Ba<sub>6</sub>GeN<sub>2</sub>Te (space group P-6m2), +0.5% biaxial strain in the (0001) plane; PBE; volume: 34.2 Å3/atom
cubic K3Bi (space group Fm-3m); PBEsol; calculated direct gap E<sub>g</sub>,dir: 0.330 eV
LiFeNbO<sub>4</sub> (space group Imma); MACE-MPA-0 (machine-learned potential); volume: 12.2 Å3/atom
Mg<sub>5</sub>SeTe<sub>4</sub> (space group R3m); PBE+D3; ΔE<sub>f</sub>: -0.93 eV/atom
zinc-blende ZnSe, -4.5% biaxial strain in the (001) plane, other dimensions held; Stillinger-Weber (force field); E<sub>strain</sub>: 48.72 meV per atom; mean in-plane stress σ<sub>∥</sub> (positive = tensile): -9.497 GPa
MoGeSi (space group I4mm), +2% biaxial strain in the (001) plane; PET-MAD-S 1.6 (machine-learned potential); volume: 14.6 Å3/atom
AgY<sub>3</sub>S<sub>3</sub>TeSe (space group P-6); PBEsol; calculated direct gap E<sub>g</sub>,dir: 1.647 eV
Al<sub>3</sub>P<sub>2</sub>As (space group P3m1), -1.5% uniaxial strain along [0001]; LDA; frequency of the lowest Γ-point optical mode (negative values denote imaginary frequencies): 76.67 1/cm
RbAuSe (space group Cmcm), +3% biaxial strain in the (001) plane; WC+SOC; calculated direct gap E<sub>g</sub>,dir: 1.842 eV
hcp Co; PBEsol (remark: doubtful); mean carrier speed at the Fermi energy: 3.473 10⁵ m/s
TmHg (space group Pm-3m); PET-OMat-S (machine-learned potential); volume: 24.8 Å3/atom; vs expt.: volume 23.96 Å³/atom (diffraction)
NiPS<sub>3</sub> (space group C2/m), +2% biaxial strain in the (001) plane; PET-OMat-S+D3(BJ) (machine-learned potential); volume: 18.4 Å3/atom
cubic perovskite PbHfO<sub>3</sub>; CHGNet 0.3.0 (machine-learned potential); G<sub>Hill</sub>: 59.95 GPa; Hill Young's modulus E<sub>H</sub>: 160.9 GPa; stiffness matrix element C11: 289.9 GPa; stiffness matrix element C12: 109.5 GPa; stiffness matrix element C44: 45.35 GPa; ν<sub>VRH</sub>: 0.342
Mg<sub>2</sub>SnSiN<sub>4</sub> (space group I-4), -1% biaxial strain in the (001) plane; PBE+D3; calculated E<sub>gap</sub>: 2.33 eV
hcp Al; optB88-vdW; bulk modulus B: 63 GPa; vs expt.: Al (Fm-3m): bulk modulus 70 GPa (approximate)
CaCd<sub>2</sub>Sb<sub>2</sub> (space group P-3m1), on the lattice of CaMn2Sb2; PBEsol; frequency of the lowest Γ-point optical mode (negative values denote imaginary frequencies): 61.18 1/cm
SnSiO4 (space group P-6m2); GW (G₀W₀@PBE); calculated E<sub>gap</sub>: 5.89 eV
CaIrO3-type Ga2O3 (space group Cmcm); PBEsol; theoretical density: 6.731 g cm⁻³; ⟨d<sub>NN</sub>⟩: 1.958 Å; a: 2.789 Å; b lattice parameter: 9.275 Å; c-axis length: 7.150 Å; shortest Ga–X distance (X any atom): 1.946 Å; vs expt.: Ga2O3 (corundum, R-3c): density 6.44 g/cm³ (calculated from unit cell)
ScGaAlN3 (space group I4mm), -3% biaxial strain in the (001) plane, other dimensions held; PBEsol (remark: without LO-TO splitting); highest phonon wavenumber at q = 0 (without LO–TO splitting): 729 1/cm
BaSrTi<sub>2</sub>O<sub>6</sub> (space group Fm-3m), +1.5% uniaxial strain along [111], other dimensions held; PBEsol; E<sub>strain</sub>: 2.782 meV per atom; uniaxial stress (tension positive): 4.964 GPa
Mn<sub>2</sub>Co<sub>4</sub>TlGa (space group R-3m); r2SCAN; calculated E<sub>gap</sub>: 0.00 eV
CdZnAl4O8 (space group F-43m), at 20 GPa; LDA; calculated direct gap E<sub>g</sub>,dir: 3.713 eV
rutile VO2 (space group P42/mnm), no spin; r2SCAN (remark: doubtful: it includes the strain energy of another functional's geometry); energy relative to the ferromagnetically initialized configuration: 219.7 meV per V atom
YAl<sub>4</sub>N<sub>5</sub> (space group I4/m); PBE; CBM effective mass: 0.41 m₀